| Formula | Space group | System | Method | Remark | Electron effective mass m* [mₑ] | observed |
|---|---|---|---|---|---|---|
| monoclinic Bi₂S₃ | P2₁/m | - | r²SCAN | doubtful | 0.32 | Bi2S3 (Pnma): electron mass 0.76 m_e (polycrystal, 3.4e+19 carriers per cm³, 295 K) |
| hexagonal HfSiC₂ | P6₃mc | - | GLLB-SC | - | 0.58 | - |
| C6H2B2Cl2Se4 | P-1 | - | r2SCAN+D4 | - | 1.18 | - |
| tetragonal Sr₂TeSe₂ | I4/mmm | at 2 GPa | HSE06 | - | 0.31 | - |